DFT results

Formula; Symmetry; Case; experiment; Functional; Volume [Å³ per atom]
B2NP; P3m1, No. 156; biaxially strained by +3% in the (11-20) plane; -; WC; 9.3
MoO3; P-421m, No. 113; -; MoO3 (Pnma): volume = 12.69 Å³/atom (diffraction); PBE0; 14.1
Nb3W5; I-4m2, No. 119; -; -; BEEF-vdW; 16.8
Cd2Br3Cl3; C2, No. 5; under 1 GPa pressure; -; PET-OMAD-S (machine-learned potential); 28.3
SnTaNbS6; Cm, No. 8; -; -; SevenNet-0 (machine-learned potential); 24.8
CdLa3O; Pm-3m, No. 221; -; -; PET-MAD-S 1.6 (machine-learned potential); 25.6
PbScO2F; P21/m; -; -; HSE06; 16.1
ScSeF; P63/mmc, No. 194; -; -; AM05; 15.6
C54 TiGe2; -; biaxially strained by +0.5% in the (001) plane; unstrained TiGe2 (Fddd): volume = 15.97 Å³/atom (diffraction); r²SCAN; 16.0
Al2Sn4O11; P-1, No. 2; -; -; HSE06+D3(BJ); 12.2
TiMo5Ir2; P-4m2, No. 115; -; -; GGA-PBEsol; 15.1
AcAgOS; P4/nmm, No. 129; -; -; vdW-DF-cx; 19.3